Simulation summary

formula & space group & case & method & remark & result & expt. \\
\hline
monoclinic BaPt2GeBi & No. 11 & (010) surface plane, 7.0 Å film & HSE06 & - & computed band gap 0.0 eV & - \\
cubic perovskite strontium titanium oxide & - & gadolinium on the strontium site (Gd_Sr), 1 in 8 & HSE06 & doubtful: the cell's symmetry or starting geometry may have kept it from a lower structure & computed widest gap near the Fermi level 3.298 eV & undoped SrTiO3 (Pm-3m): band gap 3.2 eV (powder, photoelectrochemical photocurrent spectrum) \\
trigonal Hf3Co2NiSi3 & No. 156 & neutral hafnium vacancy (V_Hf) (next to 3 Co, 1 Ni and 6 Si), 36-atom cell, from the pure elements & r2SCAN+rVV10 & doubtful: it includes the strain energy of another functional's geometry & formation energy 2.7 eV & - \\
tetragonal Sc3Ru2Al & No. 123 & - & HSE06 & doubtful: it includes the strain energy of another functional's geometry & formation energy -0.7 eV per atom & - \\
trigonal WCuAl & No. 151 & - & BLYP & doubtful: it includes the strain energy of another functional's geometry & formation energy 0.2 eV per atom & - \\
C14 HfMn2 & No. 194 & vanadium on the hafnium site, 1 in 12 & r2SCAN & doubtful & density of states within about 0.4 eV of the Fermi level 0.829 states/eV per atom; spin polarisation near the Fermi level 28.70 %; net spin moment of the cell 26.72 μB; largest spin moment on one atom 2.280 μB & - \\
rhombohedral Y2Pt6Si & No. 166 & - & PBEsol & - & density of states within about 0.4 eV of the Fermi level 0.346 states/eV per atom & - \\
tetragonal ThCuPO & No. 129 & (101) surface plane, 10.5 Å film & r2SCAN & - & density of states within about 0.2 eV of the Fermi level 0.073 states/eV per atom & - \\
monoclinic Mg7ZnO8 & No. 8 & neutral native oxygen interstitial (O_i), 32-atom cell, from the pure elements & LDA & doubtful: it includes the strain energy of another functional's geometry & formation energy 1.1 eV & - \\
monoclinic tritin tetraoxide (Sn3O4) & No. 14 & - & LDA & - & volume 16 Å³ per atom & - \\
monoclinic Sc4SiTe3 & No. 13 & neutral silicon vacancy (V_Si), 32-atom cell & MS-B86bl & - & density of states within about 0.4 eV of the Fermi level 0.554 states/eV per atom & - \\
tetragonal CaAu2O4 & No. 88 & - & DD-RSH-CAM & - & computed widest gap near the Fermi level 4.409 eV; computed gap between filled and empty levels 4.409 eV & - \\
orthorhombic Mg5Rh6Sn & No. 65 & - & PBEsol & - & lowest optical phonon at the zone centre (negative if imaginary) 83.38 cm⁻¹ & - \\
trigonal YGa3Al2 & No. 164 & (10-10) surface plane, 7.8 Å film & HSE12 & - & computed band gap 0.0 eV & - \\
triclinic SnSi6CGe6 & No. 1 & - & r2SCAN+SOC & - & density of states within about 0.4 eV of the Fermi level 0.067 states/eV per atom & - \\
In8Te2Se3S3 & - & sheet & r2SCAN & doubtful & electron affinity 4.1 eV & - \\